DFT results

Cu2ZnSiSSe3 (space group Cm) by PET-OMat-S (machine-learned potential) (remark: without LO-TO splitting) => highest Γ-point phonon frequency 432 cm^-1
CrMo2O8 (space group #164) by LDA => magnetic moment 0.2 Bohr magnetons per atom
SiTe (space group Cmc21), +1.5% uniaxial strain along [001] by LDA => computed smallest valence-to-conduction band gap at the same k-point 0.301 eV
Sr2Zn3Ga4Si (space group #115), biaxial ε∥ = +1.6%, (001) plane by PET-MAD-S 1.6 (machine-learned potential) => energy difference ΔE with respect to the unstrained lattice 2.529 meV/atom, average of the two in-plane principal stresses (tension taken as positive) 1.248 GPa
NbAu (space group #123) by PBEsol => C13 188.3 GPa, C33 270.6 GPa, C44 124.3 GPa, isotropic Poisson ratio (VRH) 0.349, longitudinal wave velocity of the polycrystalline aggregate 4.511 km s⁻¹, transverse acoustic velocity vT in polycrystalline form 2.175 km s⁻¹
B2PAs (space group R3m), +2.4% biaxial strain in the (10-10) plane by MACE-MPA-0 (machine-learned potential) => energy difference ΔE with respect to the unstrained lattice 14.71 meV/atom, average of the two in-plane principal stresses (tension taken as positive) 7.375 GPa
MgZn4S3Se2 (space group I-4m2) by r²SCAN => average volume per atom 21 Å3/atom
Pt5AgP (space group #123) by PET-OMat-S (machine-learned potential) => average volume per atom 16 Å3/atom
LaTiNO2 (space group #24) by r²SCAN => d_max from N to its first coordination shell 1.933 Å
CaAu4P2 (space group Cmmm) by MS2 (remark: doubtful: it includes the strain energy of another functional's geometry) => heat of formation -0.3 eV per atom
delta-GaSe (space group P63mc), -2.4% uniaxial strain along [1-100] by HSE06+D3 => computed Eg 2.0 eV; vs measured: GaSe (P63mc): band gap = 3.5 eV (film, 1 layer, 77 K, scanning tunnelling spectroscopy)
C3H10Cl2N2O4 (space group #2) by HSE06+D3(BJ) => effective mass of electrons 1.63 m_e
SnTiO3 (space group #38), in the unit cell of GeTiO3 by HSE06 => computed smallest valence-to-conduction band gap at the same k-point 2.811 eV
HfFeAl5 (space group #123), biaxial ε∥ = -2.4%, (110) plane by rSCAN (remark: doubtful: the average over energy may be far from the value at the Fermi level itself, and can even change the other way) => density of states N(E) averaged over approximately EF ± 0.2 eV 0.354 states/eV per atom
CsAu (space group Pm-3m) by rSCAN => computed smallest valence-to-conduction band gap at the same k-point 1.783 eV
Sn3SiO (space group Cmcm) by MACE-MPA-0 (machine-learned potential) (remark: doubtful: it relaxed to a cell whose proportions differ from the given one's by over 8%; without LO-TO splitting) => highest Γ-point phonon frequency 287 cm^-1
MgBe2Zn2S5 (space group #160), biaxial ε∥ = -1%, (10-10) plane by HSE06 => average volume per atom 18 Å3/atom
Na2PbI4 (space group #74) by PBEsol => computed Eg 1.3 eV
KTlO (space group #12), +1.6% uniaxial strain parallel to [100] by HSE06 => a 13.27 Å, cell length b 3.633 Å, c-axis lattice parameter 6.320 Å, ρ 5.933 g cm⁻³, average distance from each atom to its closest neighbor 2.454 Å, minimum first-shell distance around O 2.333 Å; vs measured: KTlO (C2/m): a = 12.91, b = 3.625, c = 6.283 Å (on the paper's own axes)
Cd5Zn2Te7 (space group #160) by LDA => effective mass of electrons 0.05 m_e
CoPdFe (space group #44) by PBEsol => computed Eg 0.0 eV
LaCoIr (space group #74), P = 20 GPa by PBEsol+DMFT => largest screened d-shell local moment in the paramagnetic phase 0.340 μB, largest instantaneous d-electron local moment 1.487 μB, quasiparticle mass enhancement factor m*/mb 1.438
In2B5P3As4 (space group #160), P = 3 GPa by r²SCAN => average volume per atom 16 Å3/atom
Sr2Ni2GeSi (space group #99) by PBEsol => heat of formation -0.5 eV per atom